Calculated properties

According to HSE06, monoclinic lead gold oxide (PbAu$_3$O$_6$) in C2/m has a calculated energy band gap of 0.8 eV.
According to HSE06, kesterite SnZnCu$_2$Se$_4$ has a calculated energy band gap of 0.9 eV. Measurements on SnZnCu2Se4 (I-4) find a band gap of 1.0 eV.